With r²SCAN, we obtain for VCo3Si6 in P-4c2 an energy of formation of -0.2 eV/atom. Calculations on the ruthenium copper germanide RuCuGe2 in Pmn2_1, No. 31 with r²SCAN yield an energy of formation of -0.1 eV/atom. Calculations on VPo2 in C2/m, No. 12 with r2SCAN+rVV10 yield an energy of formation of -0.2 eV/atom. With r²SCAN, we obtain for CrPO4 in Pnma, No. 62 an energy of formation of -2.4 eV/atom. With HSE, we obtain for Ti3ZrNiMgO10 in P2/m, No. 10 an energy of formation of -3.0 eV/atom. Calculations on PdSe in P42/mmc with r²SCAN yield an energy of formation of -0.4 eV/atom. Calculations on the Fe-Ni-Pt compound FeNiPt in Cmmm, No. 65 with r²SCAN yield an energy of formation of -0.3 eV/atom. Calculations on spinel Al2HgS4 with r2SCAN+rVV10 yield an energy of formation of -1.0 eV/atom. As measured, MgF2 (P42/mnm) has a formation enthalpy of -1124 kJ/mol (298 K, fluorine bomb calorimetry). Calculations on the magnesium fluoride MgF2 in Pnma, No. 62 with r2SCAN+rVV10 yield an energy of formation of -3.8 eV/atom. Calculations on the titanium mercury lead carbide Ti6Hg2PbC3 in P6_3/mmc, No. 194 with r²SCAN yield an energy of formation of -0.7 eV/atom. With GGA-PBEsol, we obtain for the calcium aluminum titanium oxide Ca3Al2Ti3O12 in Ia-3d, No. 230 an energy of formation of -3.2 eV/atom. Calculations on the Pd-Pt-Au-Bi compound Pd4Pt2Au3Bi in I4/mmm, No. 139 with r2SCAN+rVV10 yield an energy of formation of -0.1 eV/atom. Experimentally, HfO2 (monoclinic, P21/c) has a formation enthalpy of -1144.7 kJ/mol (298 K). Calculations on the hafnium oxide HfO2 in Pbcn, No. 60 with HSE yield an energy of formation of -3.6 eV/atom. With r²SCAN, we obtain for ZrPH in P4/nmm, No. 129 an energy of formation of -0.9 eV/atom. With r2SCAN+rVV10, we obtain for the promethium cadmium fluoride PmCdF5 in P-1, No. 2 an energy of formation of -3.7 eV/atom. Calculations on the Co-Pt-Cu compound CoPt3Cu in R3m, No. 160 with r²SCAN yield an energy of formation of -0.1 eV/atom. With r²SCAN, we obtain for the Pd-Pb-Bi compound Pd5PbBi in I4/mmm, No. 139 an energy of formation of -0.3 eV/atom. Calculations on the titanium cadmium thallium boride Ti3CdTlB4 in P3m1, No. 156 with r²SCAN yield an energy of formation of -0.7 eV/atom. As measured, LaN (Fm-3m) has a formation enthalpy of -303 kJ/mol (298 K). With vdW-DF3-opt2, we obtain for the lanthanum nitride LaN in P4/nmm, No. 129 an energy of formation of -1.5 eV/atom. Calculations on the Nb-Hg-Zn compound Nb6Hg2Zn in I4/mmm, No. 139 with r2SCAN+rVV10 yield an energy of formation of 0.0 eV/atom. With r2SCAN+U+rVV10, we obtain for the nickel vanadium molybdenum oxide NiV2MoO9 in C2/m, No. 12 an energy of formation of -2.0 eV/atom. With r²SCAN, we obtain for Zr7Hf15BiGe7O60 in Cm, No. 8 an energy of formation of -3.2 eV/atom. Calculations on In3AlSb4 in P-43m with r2SCAN+rVV10 yield an energy of formation of -0.2 eV/atom. With r2SCAN+rVV10, we obtain for Li3GeTeSe2 in P2_1/c, No. 14 an energy of formation of -0.9 eV/atom. Calculations on PtCaTeO6 in P312, No. 149 with r2SCAN+rVV10 yield an energy of formation of -1.6 eV/atom. Calculations on MgLi3Cs4SbTe3 in C2/m, No. 12 with r2SCAN+rVV10 yield an energy of formation of -1.1 eV/atom. Calculations on the lanthanum silver aluminum oxide LaAg7Al6O14 in R-3, No. 148 with r²SCAN yield an energy of formation of -2.1 eV/atom. Calculations on the tin iridium oxide Sn2IrO6 in Pmma, No. 51 with r²SCAN yield an energy of formation of -1.5 eV/atom. With r2SCAN+rVV10, we obtain for Sn8Ga31MoSb16Te8 in Cm, No. 8 an energy of formation of -0.1 eV/atom. Experimentally, FeGa3 (P42/mnm) has a formation enthalpy of -99.2 kJ/mol (powder, 298 K, direct synthesis calorimetry). With r²SCAN, we obtain for the Fe-Ga compound FeGa3 in P4_2/mnm, No. 136 an energy of formation of -0.1 eV/atom. With HSE, we obtain for the radium hafnium vanadium oxide RaHf3V8O24 in P-1, No. 2 an energy of formation of -2.8 eV/atom. Calculations on Sr5Bi2O2 in Ima2 with r²SCAN yield an energy of formation of -1.9 eV/atom.